{"formula": "Ba2NiWO6", "sg": "Fm-3m", "xc": "r²SCAN+rVV10", "spin moment of nickel [μ_B]": 1.67, "experiment": "ordered moment 2.3 μB (perovskite, for Ni, neutron diffraction)"}
{"formula": "rutile NiF₂", "xc": "rVV10", "spin moment of nickel [μ_B]": 1.61, "experiment": "ordered moment 2 μB (rutile, for Ni)"}
{"formula": "Ni₃S₂", "sg": "R32", "xc": "B3LYP", "spin moment of nickel [μ_B]": 0.00}
{"formula": "Ni3TeO6", "sg": "R3", "case": "on the r2SCAN+U structure", "xc": "r²SCAN with its own U and V", "spin moment of nickel [μ_B]": 1.76, "experiment": "ordered moment 1.93 μB (for Ni, taken as equal on the three Ni sites, at 1.5 K, by neutron diffraction, on a powder)"}
{"formula": "Ni₃V₂O₈", "sg": "Cmce", "xc": "r²SCAN+D3", "spin moment of nickel [μ_B]": 1.60, "experiment": "ordered moment 2.28 μB (single crystal, for Ni, 0.1 K, single-crystal neutron diffraction)"}
{"formula": "nickelphosphide (Ni₃P)", "xc": "r²SCAN0", "spin moment of nickel [μ_B]": 0.92}
{"formula": "Li₃NiCoMnO₆", "sg": "C2", "xc": "optB88-vdW", "spin moment of nickel [μ_B]": 1.43, "spin moment of manganese [μ_B]": 2.42}
{"formula": "L21 Ni₂MnIn", "xc": "rev-vdW-DF2", "spin moment of nickel [μ_B]": 0.33, "spin moment of manganese [μ_B]": 3.47, "experiment": "ordered moment 0.34 μB (for Ni, 15 K, XMCD), ordered moment 3.7 μB (for Mn, 15 K, XMCD)"}
{"formula": "CuAl2-type Zr₂Ni", "xc": "HSE06", "spin moment of nickel [μ_B]": 0.24}
{"formula": "Ni₂ZrAl", "sg": "Fm3̄m", "xc": "r²SCAN+D3", "spin moment of nickel [μ_B]": 0.00}
{"formula": "Nd₃Ni₁₃B₂", "sg": "P6/mmm", "xc": "BEEF-vdW", "remark": "4f moments left out", "spin moment of nickel [μ_B]": 0.31}
{"formula": "Ni2TiIn", "sg": "Fm-3m", "xc": "PBEsol", "spin moment of nickel [μ_B]": 0.00, "spin moment of titanium [μ_B]": 0.00}
{"formula": "Heusler Ni₂VGa", "xc": "BEEF-vdW", "spin moment of nickel [μ_B]": 0.00, "spin moment of vanadium [μ_B]": 0.00}
{"formula": "MgNi3C", "sg": "Pm-3m", "xc": "vdW-DF2", "spin moment of nickel [μ_B]": 0.00}
{"formula": "Ni2TiAl", "sg": "Fm-3m", "xc": "PBE+D3", "spin moment of nickel [μ_B]": 0.00}
{"formula": "full-Heusler Ni₂MnSn", "xc": "PBE0", "spin moment of nickel [μ_B]": 0.24, "spin moment of manganese [μ_B]": 4.14}